First-principles data

Task: estimate the MACE-MPA-0 (machine-learned potential) result for NaNbSe2 (P63/mmc).
Answer: lowest zone-center optical phonon frequency (negative if imaginary) 34.14 1/cm

Q: What does PBEsol give for ZnSe (uniaxial [111] strain of -1%)?
A: The lowest zone-center optical phonon frequency (negative if imaginary) is 210.9 1/cm.

Q: What does PBE give for L11 PtCu (R-3m) (biaxially strained by -0.5% in the (0001) plane)?
A: The mean Fermi speed is 7.454 10⁵ m/s, the E(ε) − E(0) is 0.923 meV/atom and the average in-plane normal stress (+ tensile, − compressive) is -1.948 GPa.

Q: What does HSE06@PBE give for a freestanding sheet of WSSe (ε_biax = -2.4% in plane)?
A: The theoretical band gap Eg is 2.19 eV.

Task: estimate the LDA result for Mg3ZnO4 (Pm-3m) (+2% biaxial strain in the (001) plane).
Answer: atomic volume 9.6 Å³ per atom

Task: estimate the PBEsol result for ordered Sr0.5Ca0.5CuO2 (P4/mmm) (biaxially strained by -2% in the (110) plane).
Answer: theoretical band gap Eg 0.00 eV

Task: estimate the LDA result for HfGeSi (F222).
Answer: density of states within about 0.2 eV of the Fermi energy 0.319 states/eV per atom

Task: estimate the PBE result for WReO6 (P4/mmm) (biaxially strained by +3% in the (110) plane).
Answer: density of states within about 0.2 eV of the Fermi energy 0.187 states/eV per atom and average in-plane normal stress (+ tensile, − compressive) 11.47 GPa

Q: What does vdW-DF-cx give for GaAl2As3 (P3m1)?
A: The theoretical band gap Eg is 1.11 eV.

Q: What does LDA give for Pb2TiRuO6 (P4/mmm)?
A: The theoretical band gap Eg is 0.00 eV.

Q: What does PBE give for ω-Ta?
A: The density of states within about 0.2 eV of the Fermi energy is 1.101 states/eV per atom, the mean Fermi speed is 4.310 10⁵ m/s and the energy relative to bcc is 227.4 meV/atom.

Task: estimate the PBE result for WRuO4 (Cmmm) (biaxially strained by +2.4% in the (001) plane).
Answer: a-axis lattice constant 6.981 angstrom, unit-cell parameter b 7.075 angstrom, c 2.773 angstrom, ρ_calc 8.462 g/cc, average nearest-neighbor distance ⟨dNN⟩ 2.000 angstrom and shortest Ru–X distance (X in the first shell) 2.060 angstrom

Q: What does PBE+D3(BJ) give for Zn2PCl (P3m1) (biaxially strained by -3.6% in the (0001) plane)?
A: The theoretical band gap Eg is 0.00 eV.

Q: What does PET-OMat-S (machine-learned potential) give for L12 ScGa3 (Pm-3m)?
A: The atomic volume is 17.5 Å³ per atom.
In experiments on it, the volume is 17.17 Å³/atom (diffraction).

Task: estimate the PBEsol result for BaPbHf2O6 (P4/mmm) (remark: doubtful).
Answer: me* 0.83 m_0

Task: estimate the PBE result for ordered Mg0.25Zn0.75Se (Pm-3m).
Answer: incompressibility 68 GPa

Task: estimate the SevenNet-l3i5 (machine-learned potential) result for GaAlNP (P3m1).
Answer: Voigt–Reuss–Hill shear modulus 36.99 GPa, VRH Young's modulus 98.31 GPa, C11 130.8 GPa, C12 68.48 GPa, C13 71.00 GPa and C33 192.9 GPa

Q: What does r2SCAN give for ordered Si0.5Ge0.5 (Ama2) (+2% strain along the [010] axis, no transverse cell relaxation)?
A: The theoretical direct gap Eg,dir is 0.657 eV.

Q: What does PBE give for Sn2GeSiO8 (P2/m)?
A: The hole effective mass (harmonic mean over directions) is 1.484 m_0.

Q: What does PBE give for Ta4CN (P-3)?
A: The density of states within about 0.4 eV of the Fermi energy is 0.324 states/eV per atom.

Task: estimate the LDA result for a sheet of MoReSe4.
Answer: workfunction 4.60 eV

Task: estimate the PET-MAD-S 1.6 (machine-learned potential) result for Ir3Te5Se (Cm) (+1.6% biaxial (010) strain at constant perpendicular cell length).
Answer: E(ε) − E(0) 7.309 meV/atom and average in-plane normal stress (+ tensile, − compressive) 3.035 GPa

Task: estimate the PBE result for anatase TiO2 (biaxially strained by -1.2% in the (001) plane).
Answer: lowest zone-center optical phonon frequency (negative if imaginary) 142.8 1/cm, orientationally averaged electronic relative permittivity εr,∞ 6.664, n∞ (orientational average) 2.582 and optical birefringence (extraordinary minus ordinary) -0.119
Measurements on unstrained TiO2 (anatase, I41/amd) find an electronic permittivity of 6.25 (single crystal, from square of refractive index), a refractive index of 2.554 (at 589 nm) and a size of the birefringence of 0.073 (at 589 nm).

Q: What does PBEsol give for Mg3Sb (Pm-3m) (remark: doubtful)?
A: The mean Fermi speed is 8.728 10⁵ m/s.